[DFT-LDA] CdI2-type FeCl₂: net magnetic moment μ = 0.00 μ_B/atom; vs lab value: FeCl2 (R-3m): saturation moment per atom = 1.467 μB (single crystal, in a saturating field, 4.2 K, saturation magnetisation above the metamagnetic transition)
[LDA (VWN)] L12-ordered Fe₃Pt: net magnetic moment μ = 1.87 μ_B/atom; vs lab value: Fe0.75Pt0.25 (alloy, Fm-3m): saturation moment per atom = 2.2 μB (magnetization)
[LAK] iron cobalt sulfide (FeCo₃S₈) (R3̄, #148), +2% equibiaxial strain in (0001): net magnetic moment μ = 0.42 μ_B/atom
[HSE06 hybrid DFT] titanium niobium oxide (TiNbO₄) (I4̄m2, #119), +1.6% uniaxial deformation along [110]: net magnetic moment μ = 0.16 μ_B/atom
[PBE+rVV10L] vanadium platinum selenide (VPt₂Se₆) (C2/m, #12): net magnetic moment μ = 0.16 μ_B/atom
[r2SCAN meta-GGA] sodium lithium vanadium oxide (Na₂Li₃VO₅) (C2/c, #15): net magnetic moment μ = 0.00 μ_B/atom
[DFT (PBE)] Ca1 Hf1 O6 Ru1 Sr1 (I4̄, #82): net magnetic moment μ = 0.20 μ_B/atom
[LAK] Cr1 Ge1 Mn1 P1 (Cm, #8), -1% uniaxial deformation along [100] (remark: doubtful): net magnetic moment μ = 0.00 μ_B/atom
[DFT (PBEsol)] TiWCo4 (F-43m): net magnetic moment μ = 0.21 μ_B/atom
[DFT (PBE)] cesium copper fluoride (Cs₃CuF₅) (P4/mbm, #127), +1.5% uniaxial deformation along [110]: net magnetic moment μ = 0.11 μ_B/atom
[DFT (PBE)] manganese sulfide (MnS) (R3̄m, #166), -0.75% equibiaxial strain in (0001): net magnetic moment μ = 0.00 μ_B/atom
[DFT (PBE)] ordered Mg₀.₅Cd₀.₅Co₂O₃ (P3m1, #156), +0.75% equibiaxial strain in (0001): net magnetic moment μ = 1.00 μ_B/atom
[PBE+U] As1 Co1 O5 Sr1 (C2, #5): net magnetic moment μ = 0.17 μ_B/atom
[DFT (PBE)] cobalt gold phosphide (Co₃AuP₆) (R3̄m, #166): net magnetic moment μ = 0.00 μ_B/atom
[PBE+U] lanthanum cobalt hafnium oxide (La₃Co₅HfO₁₄) (P1, #1): net magnetic moment μ = 0.17 μ_B/atom
[DFT (PBEsol)] manganese cobalt nickel germanide (Mn₃Co₂NiGe₆) (Cmmm, #65): net magnetic moment μ = 0.40 μ_B/atom
[DFT (PBE)] tungsten chromium nitride (WCrN₂) (P3m1, #156), at the lattice parameters of WMoN₂: net magnetic moment μ = 0.48 μ_B/atom
[DFT (PBEsol)] vanadium niobium oxide (VNbO₄) (P2₁/c, #14), ferromagnetic (001) sheets with alternating magnetization: net magnetic moment μ = 0.00 μ_B/atom
[HSE06 hybrid DFT] chromium titanium niobium nitride (CrTi₄NbN₆) (P3̄m1, #164), +1% uniaxial deformation along [0001]: net magnetic moment μ = 0.16 μ_B/atom
[DFT (PBE)] cubic NiO, +1.2% equibiaxial strain in (001) (remark: not the ground state; doubtful): net magnetic moment μ = 0.79 μ_B/atom
[DFT (PBEsol)] intermetallic CoMo (Pm3̄m, #221): net magnetic moment μ = 1.00 μ_B/atom
[DFT (PBEsol)] barium titanium oxide (BaTi₃O₆) (P4/mmm, #123), P = 6 GPa: net magnetic moment μ = 0.17 μ_B/atom
[optB86b-vdW] rhombohedral Cr2Se3 (R-3): net magnetic moment μ = 1.20 μ_B/atom
[PBE+D2] L12 Ni3Ge (Pm-3m), on the lattice of Ni3Mn: net magnetic moment μ = 0.00 μ_B/atom